OsO2 (P42/mnm): theory against experiment

Highest zone-center phonon (calculated without LO-TO splitting): calculated: DFT (LDA) 771.5 cm⁻¹; MACE-MPA-0 (machine-learned potential) 610.5 cm⁻¹; DFT-r2SCAN 726.7 cm⁻¹; DFT-PBEsol 741 cm⁻¹; PET-OMAD-S (machine-learned potential) 729.6 cm⁻¹; DFT-PBE 690.1 cm⁻¹ | experiment: 726 cm⁻¹ (single crystal, polarized Raman); 725 cm⁻¹ (single crystal, 295 K, Raman)
Density: calculated: DFT-PBE 11.32 g/cm³; DFT-r2SCAN 11.59 g/cm³; DFT-HSE06 11.49 g/cm³; rev-vdW-DF2 11.45 g/cm³; DFT-PBEsol 11.56 g/cm³ | experiment: 11.37 g/cm³ (294.55 K, brown form); 11.4 g/cm³ (rutile); 11.44 g/cm³ (rutile, X-ray density)
Lattice constant c: calculated: DFT-PBE 3.207 Å; SCAN 3.186 Å; r²SCAN+D3 3.19 Å; BEEF-vdW 3.226 Å; PBE0 3.173 Å; DFT (LDA) 3.164 Å; BLYP 3.237 Å; HSEsol 3.155 Å; rVV10 3.251 Å; DFT-r2SCAN 3.193 Å; rev-vdW-DF2 3.209 Å; DFT-PBEsol 3.184 Å; AM05 3.175 Å; DFT-HSE06 3.171 Å | experiment: 3.19 Å (tetragonal)